α-CuAlBr4 (P-42c): calculated and measured properties

### Volume
| source | value | notes |
|---|---|---|
| PET-OMAD-S (machine-learned potential) | 28.24 Å³/atom | calculated |
| PBE | 31.6 Å³/atom | calculated |
| PBEsol | 28.5 Å³/atom | calculated |
| r²SCAN | 29.22 Å³/atom | calculated |
| HSE06 | 31.28 Å³/atom | calculated |
| measured | 29.04 Å³/atom | 293 K, diffraction |